First-principles data

DFT-PBE run on Co2CuInO4 (No. 12), +2% biaxial strain in the (001) plane finished: calculated Eg = 0.00 eV
GFN1-xTB (tight binding) run on C6Si5Sn (No. 156), at 1.5 GPa finished: calculated Eg = 1.97 eV
DFT-PBE run on CaHfO6SrTi (No. 216) finished: calculated Eg = 2.50 eV
DFT-PBE run on BaCd2P2 (No. 164) finished: calculated Eg = 0.75 eV [experimental value: band gap = 1.46 eV (powder, photoluminescence)]
r2SCAN+D3(BJ) run on CGe3 (No. 156), +4.5% shear strain between [1-100] and [0001] finished: calculated Eg = 0.00 eV
GW (G₀W₀@PBE) run on rock-salt calcium monoselenide (No. 225), -1.2% uniaxial strain along [111] finished: calculated Eg = 3.52 eV [experimental value: unstrained CaSe (NaCl structure, Fm-3m): band gap = 3.85 eV (2 K, indirect, X-Gamma)]
PBE0@PBE run on BaCaHfO6Zr (No. 47), at 6 GPa finished: calculated Eg = 6.03 eV
HSE06@PBE run on Ge8SSe7 (No. 6), -2.4% uniaxial strain along [010] finished: calculated Eg = 1.24 eV
LAK run on α-manganese monoarsenide (No. 194) finished: calculated Eg = 0.00 eV [experimental value: band gap = 0 eV (metallic, no gap)]
DFT-PBEsol run on dhcp aluminium (No. 194), +3% biaxial strain in the (0001) plane, other dimensions held finished: calculated Eg = 0.00 eV [experimental value: unstrained Al (phase not stated): band gap = 0 eV (a metal, no gap)]
DFT-r2SCAN run on LiMg2Mn3O8 (R3m) finished: calculated Eg = 0.00 eV
GLLB-SC run on AlGaInN3 (No. 156), -2.4% uniaxial strain along [0001] finished: calculated Eg = 1.98 eV
HSE06@PBE run on Bi4ClO4P (No. 12) finished: calculated Eg = 1.00 eV
AM05 run on Si4TiV (No. 22) finished: calculated Eg = 0.00 eV
DFT-PBE run on orthorhombic TBCCO-2201 (No. 64), -2.4% biaxial strain in the (001) plane finished: calculated Eg = 0.00 eV
optB88-vdW run on As2Cl2PtZr (No. 10) finished: calculated Eg = 0.00 eV
DFT-r2SCAN run on AlGaNP (No. 6) finished: calculated Eg = 0.49 eV
DFT-PBEsol run on Al2Co9Ge (No. 164) finished: calculated Eg = 0.00 eV
DFT-PBEsol run on HfO6SnSr2 (No. 87), +3% biaxial strain in the (001) plane finished: calculated Eg = 3.67 eV
PBE0@PBE run on GeO4Si (No. 5), +2.4% biaxial strain in the (001) plane finished: calculated Eg = 7.02 eV
DFT-HSE06 run on Rb4STe (R-3m) finished: calculated Eg = 2.58 eV
PBE+D3 run on SnGeO4 (Cmmm), +1.2% uniaxial strain along [010] finished: calculated Eg = 0.36 eV
PW91 run on TaCrMoC3 (P3m1) finished: calculated Eg = 0.00 eV
DFT (LDA) run on Pb6SSe2Te3 (No. 12) finished: calculated Eg = 0.51 eV
DFT-PBEsol run on B1 indium mononitride, -1.5% biaxial strain in the (001) plane (remark: doubtful: the gap is so narrow that the bands may be crossed or inverted) finished: calculated Eg = 0.05 eV [experimental value: unstrained InN (P63mc): band gap = 0.7 eV (photoluminescence)]
HSE06@PBE run on GeO6Si2 (No. 21), +2.4% biaxial strain in the (100) plane finished: calculated Eg = 6.39 eV
DFT-r2SCAN run on Al2BN3 (No. 71) finished: calculated Eg = 2.73 eV
HSE06@PBE run on AlAs3Ga3Sb (No. 8) finished: calculated Eg = 1.05 eV
LAK run on α-gallium sesquioxide, -2.4% biaxial strain in the (0001) plane finished: calculated Eg = 4.23 eV [experimental value: unstrained Ga2O3 (α, corundum, R-3c): band gap = 5.1 eV]
HSE06@PBE run on InLaSTe (No. 160) finished: calculated Eg = 1.39 eV
DFT-PBEsol run on Al2AsP (No. 115), +3.6% shear strain between [100] and [001] finished: calculated Eg = 0.96 eV
revPBE run on GeO8Si3 (No. 148) finished: calculated Eg = 2.91 eV